Task: estimate the PBE0@PBE result for cristobalite-type boron arsenate.
Answer: calculated VBM–CBM gap 7.13 eV

As measured, Cu2O (Pn-3m) has a band gap of 2.17 eV (cuprite).
Q: What does PBE+D3 give for Cu2O (space group Pn-3m)?
A: The calculated VBM–CBM gap is 0.52 eV.

Task: estimate the HSE06 result for vacancy-ordered double perovskite caesium hafnium iodide.
Answer: calculated VBM–CBM gap 3.11 eV

Task: estimate the GLLB-SC result for GaAlAs2 (space group P-4m2).
Answer: calculated VBM–CBM gap 1.98 eV